| formula | symmetry | system | expt. | functional | remark | result |
|---|---|---|---|---|---|---|
| Cl1 H1 Na2 | R3̄m, #166 | - | - | PBEsol | - | wavenumber of the lowest-lying optical phonon at the Brillouin zone centre (negative if imaginary) 128.5 cm-1; mean electronic dielectric constant ε∞ 2.859; isotropically averaged refractive index n(λ → ∞) 1.691; birefringence (ne − no) -0.036 |
| Mn1 O6 Pb2 Ti1 | P4/mmm, #123 | (001) in-plane biaxial strain of -1% | - | MACE-MPA-0 (machine-learned potential) | - | average volume per atom 12 A^3/atom |
| As1 Fe2 Li2 P1 | P4mm, #99 | collinear AFM, moments changing sign from one (110) plane to the next | - | PBE | - | average volume per atom 14 A^3/atom |
| tetragonal PbTiO3 | P4mm | +1.6% biaxial strain in the (001) plane, other dimensions held | - | HSE03 | - | computed electronic band gap 2.7 eV |
| rhombohedral BiAlO₃ | R3c, #161 | +2.4% [0001] uniaxial strain, lateral dimensions fixed | - | PW91 | - | electron band mass 0.42 m_e |
| LiAgCl2 | R-3m | - | - | PBEsol | - | wavenumber of the lowest-lying optical phonon at the Brillouin zone centre (negative if imaginary) 65.85 cm-1; mean electronic dielectric constant ε∞ 3.708; isotropically averaged refractive index n(λ → ∞) 1.926; birefringence (ne − no) 0.204 |
| C5 W1 Zr4 | R3̄m, #166 | - | - | r2SCAN | - | density of electronic states g(E) within roughly 0.2 eV on either side of the Fermi level 0.208 states/eV per atom |
| I6 Pb2 Sn1 | P3̄m1, #164 | - | - | r²SCAN+rVV10 | without LO-TO splitting | maximum zone-center phonon frequency (no LO-TO splitting) 144 cm-1 |
| Co1 Cu1 Li4 O4 | P2/m, #10 | ε_biax = +1% in the (001) plane, all other strains zero | - | PBE | - | magnetic moment 0.2 μB per atom |
| Cu1 Se1 | P4₂/mmc, #131 | - | - | PBEsol+D3 | - | density of electronic states g(E) within roughly 0.2 eV on either side of the Fermi level 0.324 states/eV per atom; avg. Fermi velocity vF 7.913 10⁵ m/s |
| Al1 As2 Ga3 N2 | Cmm2, #35 | (001) in-plane biaxial strain of +1% | - | PBE | - | density of electronic states g(E) within roughly 0.2 eV on either side of the Fermi level 0.107 states/eV per atom |
| Ag1 As1 Ca1 | P6₃/mmc, #194 | +2% uniaxial deformation along [112̄0] | unstrained Ag1 As1 Ca1 (P-62m): volume = 21.32 Å³/atom (diffraction) | r2SCAN | - | average volume per atom 23 A^3/atom |
| SnSi4C5 | R3m | - | - | PBEsol | - | lattice parameter a 3.176 Å; c-axis lattice parameter 39.13 Å; density 4.243 g/cm3; average nearest-neighbor distance 1.898 Å |
| LaYLu2O6 | Pm | - | - | PBE | - | harmonic average of the effective mass of holes over crystal directions 1.122 m_e |
| cubic diamond (C) | - | under 4 GPa | C (diamond, Fd-3m) at ambient pressure: band gap = 5.5 eV (298 K) | r2SCAN | - | computed electronic band gap 4.4 eV |
| Cl12 In1 K4 Ta1 | R3̄m, #166 | - | - | PET-MAD-S 1.6 (machine-learned potential) | - | wavenumber of the lowest-lying optical phonon at the Brillouin zone centre (negative if imaginary) -56.15 cm-1 |